Crystal	Symmetry	Case	Method	Remark	Result	observed
hexagonal Rh₃W	#194	-	r2SCAN meta-GGA	-	cell volume per atom 14 Å3/atom	volume = 14.00 Å³/atom (diffraction)
LiCr2IO6	R3	-	DFT (PBEsol)	-	largest atomic spin magnetic moment 2.603 Bohr magnetons	-
trigonal Hg₂CdMgSe₄	#156	-3% (0001) biaxial strain, out-of-plane dimension fixed	SOGGA	-	strain energy 19.92 meV atom⁻¹; average in-plane stress (tensile positive) -3.952 GPa	-
rhombohedral NiCu₃PdSc	#160	-	r2SCAN meta-GGA	-	cell volume per atom 13 Å3/atom	-
orthorhombic ZnBa₂S₃	#62	biaxially strained by +1.6% in the (001) plane	HSE06 hybrid DFT	-	distance from S to its farthest first-shell neighbor 2.476 Å; ε_⊥ (normal to the (001) plane) -1.171 %	-
tetragonal AuLa₂LiO₂S₂	#115	-	evGW0@r2SCAN	-	calculated minimum vertical band gap 2.793 eV	-
trigonal TiP₂O₆F₂	#147	under 1 GPa pressure	HSE06+D3	-	cell volume per atom 13 Å3/atom	-
CsLaSeTe	R3m	-	SevenNet-0 (machine-learned potential)	-	E_f -1.7 eV/atom	-
cubic GaAu₂Mg	#225	-	r2SCAN meta-GGA	-	E_f -0.4 eV/atom	-
rhombohedral CoRhTiGe	#160	+1.6% (0001) biaxial strain, out-of-plane dimension fixed	DFT (PBEsol)	doubtful	electron effective mass m* 4.08 m0	-
orthorhombic Zr₄N₄BrClI₂	#40	-	SOGGA	-	reciprocal of the direction-averaged inverse hole effective mass 0.445 m0	-
21R-silicon carbide	-	under 6 GPa pressure	EDIP (force field)	-	cell volume per atom 10 Å3/atom	SiC (P3m1) at ambient pressure: volume = 10.35 Å³/atom (diffraction)